Experimentally, unstrained LaCuOSe (P4/nmm) has a volume of 18.19 Å³/atom (diffraction). When LaCuOSe in P4/nmm (+2% biaxial strain in the (001) plane) is calculated with PET-OMAD-S (machine-learned potential), the volume is 18 Å³/atom.
When Sc₂Sb₂SeTe₅ in Pm is calculated with PBE+D3(BJ), the mean bond length between the Sc site and its 6 nearest neighbours is 2.876 Å.
We ran PBE on a nanosheet of Ga₆Te₃Se₂S (+3% uniaxial strain along a shortest lattice vector) (remark: doubtful) and found that its ionization potential is 5.6 eV.
We ran r2SCAN+D3(BJ) on AlBP₂ in R3m and found that its calculated direct gap Eg,dir is 1.847 eV.
When TiOTe in P3m1 is calculated with PBEsol, the formation energy is -1.7 eV atom⁻¹.
When NbSiC₂ in P6₃mc is calculated with PBEsol, the formation energy is 0.1 eV atom⁻¹.
In the lab, unstrained NaVO3 (C2/c) shows a band gap of 3.1 eV (powder, 295 K, diffuse reflectance). When α-NaVO₃ (-2% biaxial strain in the (001) plane) is calculated with r2SCANh, the calculated direct gap Eg,dir is 4.406 eV.
We ran PET-OMAD-S (machine-learned potential) on MoGeSi in I4mm and found that its volume is 14 Å³/atom.